First-principles data

When C5H10N2NiO8 (P-1) at ambient pressure is measured, the volume is 9.37 Å³/atom (200 K, diffraction). r2SCAN+rVV10 predicts that C5H10N2NiO8 (#2) (pressure: 4 GPa) has a V/N of 8.0 Å^3/atom.
r²SCAN gives Ga4B3As7 (#146) a calculated band-gap energy of 1.42 eV.